DFT results

Task: estimate the DFT (LDA) result for tetragonal Ru2CuZn (P4mm, tetragonal).
Answer: atomic volume 13 Å3/atom

Task: estimate the PBEsol+D3 result for C2H2O4 (P21/c) (at 4 GPa).
Answer: atomic volume 8 Å3/atom
As measured, C2H2O4 (P21/c) at ambient pressure has a volume of 9.81 Å³/atom (298 K, diffraction).

Task: estimate the PET-OMat-S+D3(BJ) (machine-learned potential) result for B2 KH ((001)-plane biaxial strain: -1.2%).
Answer: atomic volume 18 Å3/atom
In experiments on unstrained KH (Fm-3m), the volume is 23.15 Å³/atom (diffraction).

Q: What does LC-ωPBE give for hexagonal YTlSSe (P-6m2, hexagonal) (under uniaxial strain of -2.4% in the [0001] direction)?
A: The atomic volume is 27 Å3/atom.